rVV10 run on InGaSe2 in Pmm2, sheet, 1 layer finished: cleavage energy E_cl = 0.31 J m⁻²
DFT (PBEsol) run on CsAgPbF₆ in P312, Ga-on-Pb substitution (Ga_Pb), Ga doping level: 25% finished: highest spin magnetic moment among all atomic sites = 0.241 μB
rev-vdW-DF2 run on MoWTe4 in Pmn21 (remark: doubtful: it includes the strain energy of another functional's geometry) finished: formation enthalpy = -0.08 eV atom⁻¹
DFT (PBEsol) run on NiAgCu₄Al₂ in R3m, (11-20) surface plane, film 10.3 angstroms in thickness finished: surface energy per unit area = 1.53 J m⁻²
MACE-MPA-0+D3(BJ) (machine-learned potential) run on CeH2P2O6 in P-3m1, sheet, 3 layers finished: cleavage energy E_cl = 0.35 J m⁻²
HSE06 hybrid DFT run on Th₃Pt₄ in R-3 finished: electronic DOS in a window of about ±0.4 eV centered on the Fermi energy = 0.495 states/eV per atom
HISS run on Mo₃Ge₄Si₂ in C2/m, neutral Ge vacancy (V_Ge) (next to 3 Ge, 5 Mo and 2 Si), 27-atom supercell finished: electronic DOS in a window of about ±0.4 eV centered on the Fermi energy = 0.321 states/eV per atom
DFT (PBEsol) run on Co₂PtPdSi₂ in P4mm finished: electronic DOS in a window of about ±0.4 eV centered on the Fermi energy = 0.865 states/eV per atom, modulus of rigidity (Hill average) = 72.14 GPa, VRH Young's modulus = 195.9 GPa, elastic stiffness constant C11 = 292.3 GPa, elastic stiffness constant C12 = 181.0 GPa, elastic stiffness constant C13 = 193.8 GPa
HSE06 hybrid DFT run on SnAl₄O₇ in Pmn2₁ finished: lattice parameter a = 12.69 Å, cell length b = 5.189 Å, unit-cell edge length c = 5.003 Å
LC-ωPBE run on MgZn₄O₅ in Immm, Ag-on-Zn substitution (Ag_Zn) (site 2 of 2), substitution level 1/20 finished: calculated maximum gap around the Fermi energy = 7.115 eV, calculated occupied-unoccupied gap = 7.115 eV, total spin magnetic moment of the cell = 1 μB, highest spin magnetic moment among all atomic sites = 0.586 μB; vs experiment: Mg0.2Zn0.8O (wurtzite, P63mc): band gap 3.58 eV (film, 300 K, UV-Vis transmittance and reflectance)
DFT (PBEsol) run on Sn₂TiO₄ in P4₂/mbc finished: formation enthalpy = -2.11 eV atom⁻¹
PET-OMat-S (machine-learned potential) run on Ti₄NbN₄ in I4/m, neutral Ti vacancy (V_Ti), 36-atom supercell, referenced to the pure elements finished: formation energy E_f = 3.59 eV
HISS+SOC run on Mo₂Se₃Te in C2/m, 2D sheet, 2L finished: VBM depth below vacuum = 5.17 eV
r2SCAN meta-GGA run on PtPdAg₁₄ in Amm2, neutral antisite Pt on the Ag sublattice (Pt_Ag) (site 5 of 7), 32-atom supercell finished: electronic DOS in a window of about ±0.4 eV centered on the Fermi energy = 0.325 states/eV per atom
BLYP+U run on LaScTl₂Se₄ in P2/m finished: calculated maximum gap around the Fermi energy = 0.968 eV, calculated occupied-unoccupied gap = 0.968 eV
DFT (PBEsol) run on Zr2PdH2, (100) film, about 8 Å thick, with O for the outermost H finished: thickness excluding van der Waals radii = 6.850 Å, separation between a replacement atom and the closest atom in the rest of the thin film = 2.029 Å
HISS run on BaAuCu in P-6m2, neutral Au vacancy, 24-atom cell (remark: doubtful) finished: electronic DOS in a window of about ±0.4 eV centered on the Fermi energy = 0.361 states/eV per atom
HSE06 hybrid DFT run on NbOBrI₂ in C2/m finished: calculated maximum gap around the Fermi energy = 1.397 eV, calculated occupied-unoccupied gap = 1.397 eV
SevenNet-l3i5 (machine-learned potential) run on In3AsSSe2 in Pmn21, (100) surface, 4.1 Å film finished: surface energy per unit area = 0.27 J m⁻²
DFT (PBEsol) run on Pt₉Zn₂Sn in P4/mmm, Ni-on-Pt substitution (Ni_Pt) (site 1 of 4), substitution level 1/18 finished: substitution energy = 0.16 eV
r2SCAN+D3(BJ) run on In₆AlP₅Sb₂ in P1, Ge-on-Sb substitution (Ge_Sb) (site 1 of 2), substitution level 1/4 (remark: doubtful) finished: total spin magnetic moment of the cell = 0.317 μB, highest spin magnetic moment among all atomic sites = 0.082 μB
DFT (PBEsol) run on Y₄ZnPdAu₂Al₈ in Cm finished: atomic volume = 18.8 A^3/atom
HSE06 hybrid DFT run on W₃MoSe₂Te₆ in P-6m2 finished: calculated maximum gap around the Fermi energy = 0.708 eV, calculated occupied-unoccupied gap = 0.708 eV
DFT (PBEsol) run on Ni₅Cu₃In₄ in P3m1, Pb-on-In substitution (Pb_In) (next to 3 Cu, 3 In and 8 Ni), substitution level 1/12 finished: substitution energy = 0.97 eV
PET-MAD-S 1.6 (machine-learned potential) run on Hf₄C₃N in P4/mmm finished: lowest zone-center optical phonon frequency (negative if imaginary) = 98.83 cm^-1
DFT (PBEsol) run on thallium triiodide (TlI₃) in Pnma, (0 1 0) surface plane, film 6.2 angstroms in thickness finished: CBM depth below vacuum = 4.35 eV
r2SCAN meta-GGA run on beta-silver aluminate, Ru-on-Ag substitution (Ru_Ag), substitution level 1/8 finished: lattice parameter a = 5.373 Å, cell length b = 6.948 Å, unit-cell edge length c = 5.439 Å, average nearest-neighbor distance at the 4-coordinate dopant site = 2.338 Å, per-atom volume change ΔV/V_0 = -0.308 %
DFT (PBEsol) run on Si₃GeSn₂ in P3m1, Al-on-Si substitution (Al_Si) (site 5 of 6), substitution level 1/18 finished: substitution energy = 0.33 eV
HISS run on Bi₂Sb₂S₃Te₃, neutral antisite Bi on the Te sublattice (Bi_Te) (next to 2 Bi and 1 Sb) in a sheet, 20-atom supercell (remark: doubtful) finished: work function = 5.46 eV
PET-OMAD-S (machine-learned potential) run on face-centered cubic zirconium finished: atomic volume = 22.2 A^3/atom; vs experiment: Zr (Im-3m): volume 23.72 Å³/atom (diffraction)
DFT (PBEsol) run on Ga₄NAs₃ in Amm2, neutral N vacancy (V_N), 32-atom supercell, referenced to the pure elements finished: formation energy E_f = 1.18 eV
rigid-ion Morse (force field) run on CaGe₂O₅ in Pbam finished: atomic volume = 11.0 A^3/atom; vs experiment: CaGe2O5 (P1): volume 11.28 Å³/atom (diffraction)